B3PAsSb in P3m1 by DFT-r2SCAN => compression modulus 133 GPa
Ti2Ag in I4/mmm, #139, ε_[001] = -0.5%, uniaxial by DFT (LDA) => mean density of states in a window of roughly ±0.2 eV centred on E_F 0.715 states/eV per atom, average Fermi velocity 3.207 10⁵ m/s
Nb2Cr3Mo in R-3m, +1% biaxial strain in the (0001) plane by MN15-L => mean density of states in a window of roughly ±0.2 eV centred on E_F 1.174 states/eV per atom
Lu4SnN2S in P-6m2, on the lattice of Sc4SnN2S by HSEsol => calculated band-gap energy 0.0 eV
Mg2Cd3Se3Te2 in R3m, #160, ε_[0001] = -2.4%, uniaxial by DFT-r2SCAN (remark: without LO-TO splitting) => top zone-centre optical mode 318 cm-1
CdBeSe2 in I-42d, #122 by DFT-r2SCAN => formation energy from the elements -0.8 eV atom⁻¹
L12 Fe3Ga in Pm-3m, #221, (001) in-plane biaxial strain of -2% by DFT-PBEsol => total magnetic moment per atom 1.7 Bohr magnetons per atom
La2Zn2AsSbO2 in P4mm, #99 by r2SCAN+rVV10 => calculated band-gap energy 0.4 eV
Cd2Zn3S2Te3 in R3m, #160 by vdW-DF3-opt2 => calculated band-gap energy 0.0 eV
Mg4IrCu in I422, #97, P = 10 GPa by PET-OMAD-S (machine-learned potential) => lowest zone-center optical phonon frequency (negative if imaginary) 134.9 cm-1
ilmenite-type ZnSiO3 in R-3, at 5 GPa by DFT-r2SCAN => volume 9 Å³/atom; vs measured: ZnSiO3 (C2/c) at ambient pressure: volume 11.05 Å³/atom (diffraction)
PbHgSn2Se4 in Pmmm, #47 by DFT-PBEsol => lowest zone-center optical phonon frequency (negative if imaginary) -27.30 cm-1